Computed values

formula, space group, method, net magnetic moment μ [μ_B/atom], expt.
monoclinic LiFeBr2I2, C2, HSEsol, 0.00, -
Heusler NbCo2Al, Fm-3m, SCAN, 0.50, saturation moment per atom = 0.3375 μB